Computed values

With PBEsol, we obtain for Cd2SSe (space group P3m1) (+1.5% biaxial strain in the (11-20) plane) a calculated smallest direct gap of 0.499 eV.

Calculations on trigonal Ti5NbC3N3 (space group P3m1) (-1% [1-100] uniaxial strain) with GFN1-xTB (tight binding) yield a volume of 8.9 Å³/atom.

With SevenNet-l3i5 (machine-learned potential), we obtain for SMoO6 (space group P21/m) a volume of 13.7 Å³/atom. Experiment gives SMoO6 (C2/c) a volume of 14.02 Å³/atom (diffraction).

With MACE-MPA-0 (machine-learned potential), we obtain for tetragonal titanium magnesium aluminum carbide Ti6MgAlC2 (space group P4/mmm) an elastic constant C44 of 73.93 GPa.

With PBE, we obtain for orthorhombic titanium hafnium nitride Ti3Hf3N8 (space group Imm2) a lowest optical phonon at the zone centre (negative if imaginary) of -178.5 cm⁻¹.

With SevenNet-l3i5 (machine-learned potential), we obtain for rhombohedral Fe2Co2Ni intermetallic (space group R3m) a volume of 11.2 Å³/atom.

With PBE, we obtain for orthorhombic tantalum niobium sulfide TaNbS5 (space group Imma) (at 1.5 gigapascals) a volume of 24.4 Å³/atom.

With HSE06, we obtain for monoclinic indium gallium nitride In2Ga3N5 (space group C2) a calculated smallest direct gap of 1.587 eV. As measured, In2Ga3N5 (alloy, P63mc) has a band gap of 2.05 eV (film, optical transmission).

With PBEsol, we obtain for rhombohedral zinc manganese sulfide ZnMnS2 (space group R3m) (at the lattice parameters of CdMnS2) a hole mass (harmonic mean over directions) of 0.336 m_e and a largest spin moment on one atom of 4.339 μB.

With LDA, we obtain for MgZnSn2O6 (space group R3) a hole mass (harmonic mean over directions) of 1.987 m_e.

Calculations on wurtz-stannite Li2CdSnS4 (+3% biaxial strain parallel to (010), zero out-of-plane strain) with PBEsol yield a hole mass (harmonic mean over directions) of 0.737 m_e.

Calculations on Ga3P2Sb (space group P2/m) with PBEsol yield a volume of 18.8 Å³/atom.

Calculations on orthorhombic TiSi2O6 (space group C222) (C222 ordered phase, 33% dissimilar pairs) with SevenNet-l3i5 (machine-learned potential) yield a formation energy of -2.84 eV/atom.

Calculations on L12 Ni3Pd (space group Pm-3m) with SevenNet-l3i5 (machine-learned potential) yield a shear modulus (Hill average) of 62.49 GPa, a Young's modulus (Hill average) of 168.5 GPa, an elastic constant C11 of 237.7 GPa, an elastic constant C12 of 158.7 GPa, an elastic constant C44 of 84.99 GPa and a Poisson's ratio (Hill average) of 0.348.

With PBEsol, we obtain for tetragonal LiZn4PBi2 (space group P4/mmm) (at 4.5 gigapascals) a lattice constant a of 4.086 Å, a lattice constant c of 11.37 Å, a density of 6.279 g/cm³, a mean distance to the nearest neighbour of 2.505 Å, a shortest distance from Zn to its first shell of neighbours of 2.477 Å and a longest distance from Zn to its first shell of neighbours of 2.889 Å.

With PBE+D3(BJ), we obtain for PbF4 (space group I4/mmm) a volume of 15.4 Å³/atom. When it is measured, the volume is 14.48 Å³/atom (diffraction).